First-principles data

Compound; Symmetry; Case; measured; Theory; Remark; Result
ZrMo2AlN4; P3m1; -; -; HISS+SOC; -; mean density of states in a window of roughly ±0.2 eV centred on E_F 0.253 states/eV per atom
Al₃InP₃Sb; Amm2, no. 38; -; -; PET-OMat-S (machine-learned potential); -; wavenumber of the lowest-lying optical phonon at the Brillouin zone centre (negative if imaginary) 35.27 cm^-1
lithium silver gallium sulfide LiAgGa₂S₄; I4̄2m, no. 121; -; -; mBEEF; -; theoretical minimum direct band gap 2.009 eV
CGe₂Pb₃Si₂; Cm, no. 8; -; -; PBEsol+D3(BJ); doubtful: it includes the strain energy of another functional's geometry; E_f 0.58 eV/atom
lanthanum titanium tantalum oxide LaTi₂TaO₈; I4̄m2, no. 119; -; -; DD-r²SCANH; -; theoretical energy gap 4.69 eV
GaIn₅P₄As₂; P3m1, no. 156; -; -; DFT (PBEsol); -; "wavenumber of the lowest-lying optical phonon at the Brillouin zone centre (negative if imaginary) 30.77 cm^-1; Tr(κ_L)/3 at 300 K 19.00 W/m·K; lattice contribution to the thermal conductivity normal to the c axis at 300 K 20.35 W/m·K; κ_l,avg (300 K, no isotope scattering) 19.08 W/m·K"
magnesium zinc oxide Mg₂ZnO₃; P3̄m1, no. 164; -; -; SevenNet-0+D3(BJ) (machine-learned potential); -; average volume per atom 9.5 Å^3/atom
AgCNTe; Pnnm; -; -; PET-OMat-S (machine-learned potential); without LO-TO splitting; ω_max(Γ) 2169 cm^-1
AlGa₃N₃Sb; P3m1, no. 156; -; -; r2SCAN meta-GGA; -; "density ρ 5.423 g/cc; mean distance to the closest neighbouring atom 2.022 angstrom; a-axis lattice constant 3.158 angstrom; c-axis lattice parameter 14.18 angstrom; average nearest-neighbor distance at the 4-coordinate Sb site 3.041 angstrom"
ordered Si₀.₅Ge₀.₅; Amm2, no. 38; +3% shear strain between [100] and [001]; Si0.5Ge0.5 (diamond-type random alloy, Fd-3m): highest zone-centre phonon = 490 cm⁻¹ (film, 300 K, Raman scattering); r2SCAN meta-GGA; without LO-TO splitting; ω_max(Γ) 483 cm^-1
scandium orthotantalate (ScTaO₄); I4₁md, no. 109; on the lattice of IrTaO4; -; HSE06 hybrid DFT; -; theoretical energy gap 4.94 eV
V-Pd compound VPd; P4/mmm, no. 123; -; -; PET-OMAD-S (machine-learned potential); -; E_f -0.22 eV/atom
HgBa₂Te₂F₂; P4̄m2, no. 115; -; -; PBE0; -; "theoretical minimum direct band gap 2.555 eV; shear modulus (VRH average) 19.79 GPa; VRH Young's modulus 51.09 GPa; second-order elastic constant C11 79.18 GPa; second-order elastic constant C12 21.83 GPa; second-order elastic constant C13 31.55 GPa"
VAu4; I4/mmm; +1.5% biaxial strain in the (001) plane; -; MACE-MPA-0 (machine-learned potential); -; wavenumber of the lowest-lying optical phonon at the Brillouin zone centre (negative if imaginary) 43.42 cm^-1
barium calcium tungsten oxide BaCaW₂O₈; I4̄m2, no. 119; on the lattice of BaSrW2O8; -; PET-OMAD-S (machine-learned potential); -; wavenumber of the lowest-lying optical phonon at the Brillouin zone centre (negative if imaginary) -58.15 cm^-1
aluminum orthoarsenate (AlAsO₄); Cmcm, no. 63; -; AlAsO4 (P3121): formation enthalpy = -2.4721 eV/atom (298.15 K); HSE06 hybrid DFT; -; E_f -2.05 eV/atom
InZr₂N MAX phase; -; +1.5% biaxial strain in the (0001) plane, other dimensions held; -; PET-OMat-S (machine-learned potential); -; "ΔE vs. the undeformed cell 7.059 meV per atom; average in-plane stress (tensile positive) 4.068 GPa"
ZnY₂GeO₆; R3, no. 146; -; -; DFT-LDA; -; "second-order elastic constant C33 134.8 GPa; second-order elastic constant C44 56.88 GPa; polycrystalline Poisson's ratio ν (Hill average) 0.306; v_L (polycrystal) 5.986 km s⁻¹; transverse wave speed c_T in a polycrystalline solid 3.163 km s⁻¹; Debye temperature from elastic constants 473.9 K"
Ga2AlP3; C222; -; -; DFT (PBEsol); -; "wavenumber of the lowest-lying optical phonon at the Brillouin zone centre (negative if imaginary) 94.95 cm^-1; Tr(κ_L)/3 at 300 K 41.55 W/m·K; κ_l,avg (300 K, no isotope scattering) 42.39 W/m·K"
ordered Mg₀.₅Hg₀.₅Te; P3m1, no. 156; at 4 GPa; -; HSE06 hybrid DFT; -; theoretical energy gap 1.26 eV
MgTi2B6; P6/mmm; on the lattice of MgSc2B6; -; r2SCAN meta-GGA; -; intrinsic resistivity at 300 K 20.6 micro-ohm cm
2H-tungsten(IV) selenide; -; +1% uniaxial strain along [11-20], other dimensions held; -; r²SCAN+D3(BJ); -; "ΔE vs. the undeformed cell 1.203 meV per atom; uniaxial stress (tension positive) 1.952 GPa"
indium gallium antimonide InGa₂Sb₃; C222, no. 21; -; -; PET-MAD-S 1.6+D3(BJ) (machine-learned potential); -; average volume per atom 30.4 Å^3/atom
dicobalt silicide (Co₂Si); Fm3̄m, no. 225; -; Co2Si (Pnma): volume = 10.89 Å³/atom (diffraction); HISS; doubtful; average volume per atom 11.6 Å^3/atom